Task: estimate the r2SCAN result for NiCoY$_2$O$_6$ (space group No. 148).
Answer: cell length a 5.394 Å and c-axis length 12.49 Å

Task: estimate the r2SCAN result for Al$_\text{Co}$ in Pd$_3$CoSi$_4$ (space group No. 6) (substitution level 1/4).
Answer: cell length a 5.486 Å, b-axis lattice constant 3.403 Å, c-axis length 6.077 Å, ⟨d$_{NN}$⟩ (dopant site, 6-fold coordination) 2.571 Å and ΔV$_{atom}$/V$_{atom}$ 2.047 %

Task: estimate the r²SCAN+D3(BJ) result for Ti2BrI5 (space group Amm2) (remark: doubtful: the cell's symmetry or starting geometry may have kept it from a lower structure).
Answer: cell length a 6.605 Å

Q: What does HSE06+D3 give for BiSeBr (space group P63mc)?
A: The cell length a is 4.136 Å, the c-axis length is 13.14 Å, the ρ is 6.275 g/cm3, the mean nearest-neighbour distance is 2.906 Å and the average interlayer distance d is 6.570 Å.
Experimentally, BiSeBr (Pnma) has a density of 6.94 g/cm³ (298 K, X-ray).

Q: What does r2SCAN give for Fe substituting for Rh in NbRhCu4 (space group F-43m) (1 in 4)?
A: The cell length a is 6.729 Å, the ⟨d$_{NN}$⟩ (dopant site, 16-fold coordination) is 2.816 Å and the ΔV$_{atom}$/V$_{atom}$ is 0.084 %.

Task: estimate the r2SCAN result for Au$_\text{Pd}$ in Pd$_2$MgCaSi$_2$ (space group No. 164) (substitution level 1/18).
Answer: cell length a 4.251 Å, c-axis length 6.983 Å, ⟨d$_{NN}$⟩ (dopant site, 7-fold coordination) 2.728 Å and ΔV$_{atom}$/V$_{atom}$ 0.263 %

Q: What does PBEsol give for Ni$_4$Y$_2$GeSb$_3$ (space group No. 21)?
A: The cell length a is 6.007 Å, the b-axis lattice constant is 6.013 Å and the c-axis length is 9.890 Å.

Task: estimate the r2SCAN result for ordered Mg$_{0.25}$Hg$_{0.75}$Se$_{0.25}$Te$_{0.75}$ (space group No. 8).
Answer: cell length a 7.875 Å, b-axis lattice constant 4.557 Å, c-axis length 15.06 Å, ρ 6.792 g/cm3, mean nearest-neighbour distance 2.770 Å and average nearest-neighbor distance around Se (CN = 4) 2.695 Å

Q: What does r²SCAN+D3(BJ) give for Se$_\text{I}$ (site 2 of 8) in 8H-cadmium iodide (space group No. 156) (substitution level 1/24)?
A: The cell length a is 4.258 Å, the c-axis length is 27.51 Å, the ⟨d$_{NN}$⟩ (dopant site, 3-fold coordination) is 2.728 Å and the ΔV$_{atom}$/V$_{atom}$ is -0.568 %.

Q: What does HSE06 give for Ge$_\text{Sn}$ (3-fold site) in alpha-stannous fluoride (12.5% Ge doping)?
A: The cell length a is 13.83 Å, the b-axis lattice constant is 5.114 Å, the c-axis length is 14.03 Å, the ⟨d$_{NN}$⟩ (dopant site, 3-fold coordination) is 1.876 Å and the ΔV$_{atom}$/V$_{atom}$ is 0.052 %.

Q: What does r2SCAN give for C substituting for B (6-fold site) in ZrIr3B4 (space group P63/m) (1 in 16)?
A: The cell length a is 7.583 Å, the c-axis length is 3.536 Å, the ⟨d$_{NN}$⟩ (dopant site, 6-fold coordination) is 2.204 Å and the ΔV$_{atom}$/V$_{atom}$ is 0.079 %.

Q: What does r2SCAN give for Hf3GaN (space group Cmcm)?
A: The cell length a is 3.341 Å, the b-axis lattice constant is 11.23 Å, the c-axis length is 8.703 Å, the ρ is 12.60 g/cm3, the mean nearest-neighbour distance is 2.351 Å and the minimum nearest-neighbour distance is 2.246 Å.

Q: What does r2SCAN give for SnPt$_3$Sr$_2$ (space group No. 166)?
A: The cell length a is 5.801 Å and the c-axis length is 13.22 Å.

Q: What does r2SCAN give for Ni$_6$ScSi$_6$ (space group No. 191)?
A: The cell length a is 4.902 Å and the c-axis length is 7.526 Å.

Task: estimate the r²SCAN+rVV10 result for SnSbTe3 (space group P21/m).
Answer: cell length a 7.303 Å, b-axis lattice constant 4.256 Å, c-axis length 10.42 Å, ρ 6.388 g/cm3, mean nearest-neighbour distance 2.999 Å and conventional unit cell angle β 90.62 deg

Task: estimate the PBEsol result for a (100) slab of InScSr (thickness ≈ 7 Å, indices referred to the ordered cell).
Answer: cell length a 4.919 Å, b-axis lattice constant 7.701 Å, mean nearest-neighbour distance 3.038 Å and out-of-plane distance between the outermost atoms 4.769 Å

Task: estimate the r2SCAN result for Zr$_\text{Nb}$ (4-fold site) in Nb$_5$SrO$_8$ (space group No. 83) (substitution level 1/10).
Answer: cell length a 6.583 Å, c-axis length 4.115 Å, ⟨d$_{NN}$⟩ (dopant site, 4-fold coordination) 2.171 Å and ΔV$_{atom}$/V$_{atom}$ 0.780 %

Task: estimate the r2SCAN result for ordered Ga$_{0.8}$Al$_{0.2}$P (space group No. 160).
Answer: cell length a 3.857 Å, c-axis length 47.22 Å, ρ 3.773 g/cm3, mean nearest-neighbour distance 2.360 Å and minimum nearest-neighbour distance 2.358 Å

Task: estimate the r2SCAN result for Y$_8$AsP$_3$Te$_4$ (space group No. 166).
Answer: cell length a 8.284 Å and c-axis length 21.18 Å

Task: estimate the r2SCAN result for Zn$_\text{Al}$ (site 1 of 3) in SnAl$_4$Au$_3$Y$_2$ (space group No. 21) (substitution level 1/12).
Answer: cell length a 6.090 Å, b-axis lattice constant 6.090 Å, c-axis length 10.85 Å, ⟨d$_{NN}$⟩ (dopant site, 4-fold coordination) 2.592 Å and ΔV$_{atom}$/V$_{atom}$ 0.038 %

Task: estimate the HSE06 result for Ti substituting for Ba in BaZrO3 (space group I4/mcm) (1 in 6).
Answer: cell length a 5.909 Å, c-axis length 8.338 Å, ⟨d$_{NN}$⟩ (dopant site, 12-fold coordination) 2.792 Å and ΔV$_{atom}$/V$_{atom}$ -1.171 %

Task: estimate the r2SCAN result for HgCd$_2$S$_2$Se (space group No. 119).
Answer: cell length a 4.242 Å and c-axis length 17.88 Å

Q: What does r2SCAN give for InGaAl3As5 (space group Cm)?
A: The cell length a is 13.49 Å, the b-axis lattice constant is 4.070 Å and the c-axis length is 9.980 Å.

Q: What does HSE06 give for Pd$_\text{Mg}$ (site 1 of 2) in magnesium orthosilicate (Mg$_2$SiO$_4$) (space group No. 164) (substitution level 1/8)?
A: The cell length a is 6.012 Å, the c-axis length is 4.773 Å, the ⟨d$_{NN}$⟩ (dopant site, 6-fold coordination) is 2.276 Å and the ΔV$_{atom}$/V$_{atom}$ is 2.174 %.

Q: What does HSE06 give for Al$_2$Fe$_3$Si$_3$ (space group No. 2)?
A: The cell length a is 4.528 Å, the b-axis lattice constant is 6.247 Å, the c-axis length is 7.357 Å, the ρ is 5.397 g/cm3, the mean nearest-neighbour distance is 2.269 Å and the average nearest-neighbor distance around Al (CN = 13) is 2.675 Å.
Experiment gives it a = 4.618, b = 6.325, c = 7.481 Å (polycrystal, 98% dense, powder XRD, on the paper's own axes).

Task: estimate the r2SCAN result for Cd$_\text{Hg}$ (site 2 of 2) in Zn$_3$Hg$_2$MgTe$_6$ (space group No. 156) (substitution level 1/8).
Answer: cell length a 4.458 Å, c-axis length 22.10 Å, ⟨d$_{NN}$⟩ (dopant site, 4-fold coordination) 2.801 Å and ΔV$_{atom}$/V$_{atom}$ -0.010 %

Q: What does r2SCAN give for Nb substituting for Sc in thortveitite (Sc2Si2O7) (space group C2/m) (1 in 6)?
A: The cell length a is 6.531 Å, the b-axis lattice constant is 8.567 Å, the c-axis length is 4.670 Å, the ⟨d$_{NN}$⟩ (dopant site, 6-fold coordination) is 2.162 Å and the ΔV$_{atom}$/V$_{atom}$ is 0.750 %.

Task: estimate the r2SCAN result for Mo substituting for Hf in Hf2S (space group P-3m1) (1 in 18).
Answer: cell length a 3.425 Å, c-axis length 5.638 Å, ⟨d$_{NN}$⟩ (dopant site, 3-fold coordination) 2.626 Å and ΔV$_{atom}$/V$_{atom}$ -1.141 %

Task: estimate the r2SCAN result for Zr$_\text{Ti}$ (site 3 of 3) in ordered Hf$_{0.5}$Ti$_{1.5}$AlC (space group No. 156) (substitution level 1/12).
Answer: cell length a 3.131 Å, c-axis length 13.94 Å, ⟨d$_{NN}$⟩ (dopant site, 3-fold coordination) 2.246 Å and ΔV$_{atom}$/V$_{atom}$ 1.541 %

Task: estimate the PBEsol result for a (110) film of TiAu2Al (about 9 Å thick).
Answer: cell length a 4.312 Å, b-axis lattice constant 6.954 Å, mean nearest-neighbour distance 2.698 Å and out-of-plane distance between the outermost atoms 6.755 Å

Q: What does r2SCAN give for CaNi3Sb2 (space group C2/m)?
A: The cell length a is 15.92 Å, the b-axis lattice constant is 4.209 Å, the c-axis length is 7.439 Å, the ρ is 6.827 g/cm3, the mean nearest-neighbour distance is 2.562 Å and the conventional unit cell angle β is 116.2 deg.

Task: estimate the HSE06 result for Cl$_\text{N}$ (site 1 of 2) in orthorhombic beryllium silicon nitride (space group No. 33) (3.12% Cl doping).
Answer: cell length a 5.013 Å, b-axis lattice constant 5.758 Å, c-axis length 4.707 Å, ⟨d$_{NN}$⟩ (dopant site, 4-fold coordination) 2.203 Å and ΔV$_{atom}$/V$_{atom}$ 2.541 %